formula	space group	method	result	observed
CaNiSi₂	Cmcm	r2SCAN	magnetization M 0.0 μB/atom	-
InTeCl	Pm	optB86b-vdW	crystallographic density Dx 4.67 g/cm^3; decomposition energy ΔEd (compound minus competing phases) 30 meV per atom	-
PrPdIn₅	P4/mmm	a learned potential, quasi-harmonic to first order, on a structure that the potential relaxed and DFT didn't	direction-averaged linear CTE at room temperature (MLIP) 15.4 ppm/°C; mean linear thermal expansion coefficient from 300 to 1000 K predicted by a machine-learning potential 15.7 ppm/°C; average Grüneisen parameter at room temperature from a machine-learning potential 1.94; thermal pressure coefficient αK_T at room temperature (MLIP) 3.36 MPa/K; MLIP-predicted coefficient of thermal expansion αa at room temperature 14.4 ppm/°C; linear thermal expansivity parallel to b at room temperature (machine-learned force field) 14.4 ppm/°C	-
Pd3P2S8	P-3m1	r2SCAN+rVV10	calculated smallest direct band-gap energy Eg,dir 1.83 eV	-
ThNF	R-3m	r2SCAN	calculated smallest direct band-gap energy Eg,dir 2.58 eV	band gap = 3.0 eV (approximate experimental value)
ordered SnTe₀.₂₅Se₀.₇₅	Pm	vdW-DF3-opt2	mean atomic volume 28 Å^3/atom	-
Cs₃Ge₃BrCl₈	Cm	r2SCAN+rVV10	orientation-averaged dn/dp 150.83 10⁻³ per GPa; maximum stress-optic coefficient 97.72 per TPa; largest longitudinal-mode acousto-optic figure of merit 799 10⁻¹⁵ s³/kg; max. Brillouin FOM (n⁷p²/ρv) 7569.7 10⁻⁹ m² s/kg	-
Mg₂AgH	I-4m2	r2SCAN	magnetization M 0.0 μB/atom	-
Y₂SiBr₂	P-3m1	r2SCAN+rVV10	magnetization M 0.0 μB/atom	-
NbBeSi	P-6m2	PBEsol with the coupling to phonons	γ 3.31 mJ/(mol K²)	-
KGaSbH	Pmn21	HSE06	magnetization M 0.0 μB/atom	-
Ir₂ZnGe₃	Pn-3m	r2SCAN	width of the spectral range with hyperbolic behavior 0.00 eV; lowest plasma energy Ep over electric-field directions 4.84 eV; absolute reflectance anisotropy between polarizations at 800 nm 0 points	-